First-principles data

Task: estimate the r2SCAN+U+rVV10 result for Cl6FeW in P2.
Answer: energy of formation -1.1 eV/atom

Q: What does r2SCAN give for NaCa2YPb2 in P-4m2?
A: The energy of formation is -0.5 eV/atom.

Task: estimate the PBE0 result for caesium hexafluorobismuthate in R-3.
Answer: energy of formation -2.3 eV/atom

Q: What does r2SCANh give for LaScS3 in Pnma?
A: The energy of formation is -2.4 eV/atom.

Task: estimate the r2SCAN+U result for calcium titanium trioxide in R-3.
Answer: energy of formation -3.4 eV/atom
Experimentally, CaTiO3 (α) has a formation enthalpy of -1658.5 kJ/mol (298 K).

Task: estimate the r2SCAN+rVV10 result for barium titanium borate in P6_3/m.
Answer: energy of formation -3.1 eV/atom

Task: estimate the r2SCAN result for NNbTa in P31m.
Answer: energy of formation -1.0 eV/atom

Task: estimate the HSE06 result for thorium nitride fluoride in P4/nmm.
Answer: energy of formation -2.9 eV/atom

Task: estimate the HSEsol result for Rb2ThI6 in Fm-3m.
Answer: energy of formation -1.5 eV/atom

Q: What does r2SCAN give for potassium scandium double molybdate in P-3m1?
A: The energy of formation is -2.6 eV/atom.

Task: estimate the r2SCAN result for Fe4HfP12 in Im-3.
Answer: energy of formation -0.4 eV/atom

Task: estimate the HSE06 result for pyrargyrite (Ag3SbS3) in R3c.
Answer: energy of formation -0.2 eV/atom
In the lab, Ag3SbS3 (R3c) shows a formation enthalpy of -141 kJ/mol (powder, 298 K, EMF with solid electrolyte).